Simulation summary

When MgO (rock-salt, Fm-3m) is measured, the band gap is 8.0 eV (approximate value). LDA predicts that B4 MgO has a computed Eg^dir of 3.307 eV.
HSE06@PBE gives SrHfO2 (space group R3m) a computed Eg^dir of 1.038 eV.
HSE06@PBE predicts that HfZrS2Se2 (space group P3m1) has a computed Eg^dir of 2.266 eV.
PBE predicts that TiSiC2 (space group R3m) has a computed Eg^dir of 1.390 eV.
GW (G₀W₀@PBE) gives HfTiO4 (space group P-4m2) (on the lattice of HfZrO4) a computed Eg^dir of 3.671 eV.
PBE predicts that Zn2HfSnO6 (space group R3) has a computed Eg^dir of 2.547 eV.
Measurements on SiO2 (P42/mnm) find an optical gap of 8.75 eV (single crystal, 290 K, optical absorption threshold). AM05 gives alpha-quartz SiO2 a computed Eg^dir of 6.148 eV.
HSE06@PBE predicts that Ruddlesden–Popper Li2SrNb2O7 (space group I4/mmm) (+0.5% uniaxial strain along [001]) has a computed Eg^dir of 3.943 eV.